Simulation summary

STeV (P3m1, No. 156); HSE06+D3(BJ) (remark: doubtful; without LO-TO splitting); highest optical phonon frequency at Γ 378 cm^-1
BaCuPF (P4/nmm), on the lattice of BaMnPF; r2SCAN; theoretical VBM–CBM gap 0.00 eV
O₄SrU (R3̄m, No. 166); HSE06; theoretical Eg^dir 3.905 eV
GaAsO4 (C2221); PBE0; mean atomic volume 15.8 Å3/atom; vs lab value: GaAsO4 (P3121): volume = 13.63 Å³/atom (293 K, diffraction)
Mn₃Nb₂Ta (P4/mmm, No. 123); PBEsol; theoretical VBM–CBM gap 0.00 eV
B₂C₈HgN₈ (P3̄m1, No. 164), -1.5% (0001) biaxial strain; HSE06+D3; theoretical VBM–CBM gap 6.39 eV
CdZn4Te5 (R3m); PBEsol; lowest zone-center optical phonon frequency (negative if imaginary) 25.57 cm^-1
Hf₂NSe (P6₃/mmc, No. 194); SCAN+rVV10; D(E) averaged from about 0.2 eV below to about 0.2 eV above EF 0.402 states/eV per atom
TiRh2 (Cmmm), +1% biaxial strain in the (001) plane, other dimensions held; PBEsol (remark: without LO-TO splitting); highest optical phonon frequency at Γ 269 cm^-1
Co4Ti3Al (Im-3m); PBEsol+SOC; theoretical VBM–CBM gap 0.00 eV
Co4Zn (I4/m), at 16 GPa; r²SCAN+SOC; net magnetic moment μ 1.35 μ_B/atom
HfSiO4 (I41/amd), +2% biaxial strain in the (100) plane; HSE06; theoretical VBM–CBM gap 6.99 eV; vs lab value: unstrained HfSiO4 (amorphous): band gap = 6.0 eV